LDA gives an ultrathin sheet of rhombohedral GeBi₂Te₄ (space group No. 160) (1 layer) (remark: doubtful) an EA of 5.01 eV.
r2SCAN predicts that orthorhombic ordered Ta₀.₅Nb₀.₅As₀.₅P₀.₅(010) surface (space group No. 44) (3.4 Å film) has an EA of 4.93 eV.
HSE06+D3(BJ) predicts that orthorhombic In₂GaAsSb₂(100) surface (space group No. 44) (8.9 Å film) has an EA of 3.63 eV.
PBE gives rhombohedral Ga₂NAs(11-20) surface (space group No. 160) (3.6 Å film) an EA of 3.52 eV.
PBEsol gives orthorhombic ordered Sn₀.₂₅Si₀.₇₅(100) surface (space group No. 51) (7.9 Å film, hydrogen-capped) an EA of 3.77 eV.
RPBE gives wurtzite copper monochloride(11-20) surface (9.3 Å film) an EA of 3.53 eV.
PBEsol predicts that an ultrathin sheet of In₂GaSb₃Te₉ (remark: doubtful) has an EA of 4.98 eV.
HSE06@PBE predicts that monoclinic MgCd₂SeTe₂(010) surface (space group No. 8) (9.0 Å film) has an EA of 3.60 eV.
PBE predicts that the (010) surface of Mg2SnS3 (space group Immm) (13.7 Å film) has an EA of 3.40 eV.
PBEsol predicts that the (110) surface of zinc-blende ZnS (space group F-43m) (9.5 Å film) has an EA of 3.64 eV. Measurements on the (110) surface of ZnS (F-43m) find an electron affinity of 3.8 eV ((110) face, photoemission ionisation energy minus band gap).
BLYP predicts that hexagonal diamond elemental silicon(10-10) surface (space group No. 194) (16.6 Å film, hydrogen-capped) has an EA of 3.52 eV.
PBE gives an ultrathin sheet of monoclinic ordered Hf₀.₅Zr₀.₅PCl (space group No. 6) (1 layer) (remark: doubtful) an EA of 4.74 eV.
PBEsol predicts that α-quartz silicon(IV) oxide(0001) surface (space group No. 154) (9.1 Å film) has an EA of 4.69 eV. Experiment gives SiO2 (phase not stated) an electron affinity of 0.9 eV.
HSE06 predicts that an ultrathin sheet of 6R-plumbous iodide (space group No. 166) (2 layers) has an EA of 3.61 eV.
LDA predicts that rock-salt lithium hydride(110) surface (14.2 Å film) has an EA of 1.80 eV.
WC predicts that trigonal Al₃NPAs(11-20) surface (space group No. 156) (3.7 Å film) has an EA of 3.88 eV.
LDA gives trigonal GaAlNAs(11-20) surface (space group No. 156) (5.3 Å film) an EA of 4.33 eV.
LDA predicts that the (010) surface of TiSiO4 (space group Cmmm) (12.5 Å film) has an EA of 6.91 eV.
r²SCAN+D3(BJ)-ATM gives an ultrathin sheet of monoclinic In₃TeSeS (space group No. 8) (3 layers) (remark: doubtful) an EA of 4.38 eV.
PBE+U gives the (110) surface of β-Mn2V2O7 (space group C2/m) (10.2 Å film) an EA of 4.32 eV. In experiments on Mn2V2O7 (phase not stated), the electron affinity is 3.9 eV (film, n-type, undoped, UPS and optical gap).
PBE gives the (010) surface of MgZnO2 (space group C2/m) (6.0 Å film) an EA of 3.96 eV.
PBEsol predicts that the (11-20) surface of In4GaP2As3 (space group R3m) (4.2 Å film) has an EA of 3.66 eV.
HSE06 gives an ultrathin sheet of magnesium dibromide (MgBr₂) an EA of 2.07 eV.
LDA predicts that a sheet of GeSe has an EA of 3.58 eV.
LDA gives Se substituting for Cl (next to 1 Mg and 2 Zn) in a sheet of Mg2ZnCl6 (1 in 18) (remark: doubtful) an EA of 6.91 eV.
PBEsol gives the (10-11) surface of hexagonal La2O2S (space group P-3m1) (6.2 Å film) an EA of 1.75 eV.
PBEsol gives tetragonal ordered Ge₀.₅Si₀.₅O₂(100) surface (space group No. 113) (6.5 Å film) an EA of 5.48 eV.
PBE gives the (110) surface of vacancy-ordered double perovskite caesium hexachloroplumbate(IV) (15.3 Å film) an EA of 5.93 eV.
PBE predicts that trigonal ordered CdSe₀.₅Te₀.₅(11-20) surface (space group No. 156) (8.9 Å film) has an EA of 3.97 eV.
PBEsol predicts that orthorhombic SiCO₄(110) surface (space group No. 20) (4.4 Å film) has an EA of 2.32 eV.
r2SCAN predicts that an ultrathin sheet of orthorhombic GeAsSe (space group No. 52) (1 layer) has an EA of 3.67 eV.
LDA predicts that a sheet of PbO (space group P4/nmm) (1 layer) has an EA of 2.33 eV.